Simulation summary

formula, symmetry, case, theory, remark, atomic volume [Å3/atom], observed
BaPbZr2O6 (barium lead zirconium oxide), Pmm2, -, MACE-MPA-0 (machine-learned potential), -, 15.3, -
D03 Fe3Ga, -, -, SCAN, doubtful, 12.0, Fe3Ga (Pm-3m): volume = 12.67 Å³/atom (diffraction)
CaY2CrO6 (calcium yttrium chromium oxide), R-3, -1% biaxial strain in the (0001) plane, PBEsol, -, 12.3, -
Pd-Pt compound PdPt2, P-3m1, -, EAM (force field), -, 14.9, -
hcp ruthenium, P63/mmc, +0.75% biaxial strain in the (10-10) plane, PET-OMAD-S (machine-learned potential), -, 13.4, unstrained Ru (P63/mmc): volume = 13.57 Å³/atom (diffraction)
vacancy-ordered double perovskite rubidium hexabromostannate, -, -, SevenNet-0 (machine-learned potential), -, 36.7, -
InCuO (indium copper oxide), Cmme, -, PBEsol, -, 17.0, -
WVS4, P-6m2, -, PBE+D3(BJ), -, 17.0, -
LaYIn2O6 (lanthanum yttrium indium oxide), P4/mmm, -, r2SCAN, -, 13.9, -
Zn4CuGaO6, P2/m, -, SevenNet-l3i5 (machine-learned potential), -, 10.4, -
ordered Ge0.5Si0.5O2, Cc, +1% biaxial strain in the (100) plane, revTPSS, -, 15.9, -
NaLiSbNbS6, R3, +3% uniaxial strain along [0001], PET-OMAD-S (machine-learned potential), -, 25.0, -
HfO2, Pca21, +0.5% uniaxial strain along [100], PBE, -, 11.3, unstrained HfO2 (P21/c): volume = 11.53 Å³/atom (diffraction)
ordered Cd0.5Zn0.5Te, R3m, at 0.5 GPa, PBE, -, 32.4, -
CNV8, P4/mmm, -, PBE, -, 12.3, -
rhombohedral antimony, R-3m, -, PBE, -, 31.9, volume = 30.14 Å³/atom (diffraction)
CuGaSe2, I41/amd, -, PBE, -, 18.8, "CuGaSe2 (I-42d): volume = 21.76 Å³/atom (293 K, diffraction)"
Ga3ScAl2N6 (gallium scandium aluminum nitride), P31m, +1% biaxial strain in the (0001) plane, PBEsol, -, 11.6, -
Li3Au, Fm-3m, -, SCAN, -, 14.6, volume = 15.64 Å³/atom (diffraction)
BiGeSb3Se7, P3m1, -, rev-vdW-DF2, -, 26.7, -
Ba-Li compound BaLi2, P6/mmm, -, PBE, -, 37.6, -
NbPtAl2, I-4m2, -, MACE-MPA-0 (machine-learned potential), -, 15.6, -
21R-silicon carbide, R3m, +4.5% uniaxial strain along [0001], Tersoff (force field), -, 10.5, unstrained SiC (P3m1): volume = 10.33 Å³/atom (diffraction)
K2CuBiI6 (potassium copper bismuth iodide), Fm-3m, -, PET-OMAD-S (machine-learned potential), -, 39.1, -
vacancy-ordered double perovskite rubidium hexachlorotitanate, -, -, PBE, -, 29.1, volume = 27.13 Å³/atom (diffraction)
CdSTe3Zn3, Pmm2, -, Stillinger-Weber (force field), -, 27.3, -
CsNbWO6, Imma, +3% biaxial strain in the (100) plane, PET-OMat-S (machine-learned potential), -, 17.2, -
Pb3LaTa3O12 (lead lanthanum tantalum oxide), R3m, +1% uniaxial strain along [0001], PET-OMAD-S+D3(BJ) (machine-learned potential), -, 13.1, -
In3Ga4AlAs8 (indium gallium aluminum arsenide), Pm, -2% biaxial strain in the (001) plane, PET-OMat-S (machine-learned potential), -, 25.2, -
ordered Ga0.8Al0.2P, I-4m2, -, GFN1-xTB (tight binding), -, 22.3, -
Ba2LaNbO6 (barium lanthanum niobium oxide), P4/mmm, -, MACE-MPA-0 (machine-learned potential), -, 17.2, Ba2LaNbO6 (C2/m): volume = 16.10 Å³/atom (diffraction)
C2Ge2PbSi3, Cmm2, -, PBE, -, 17.4, -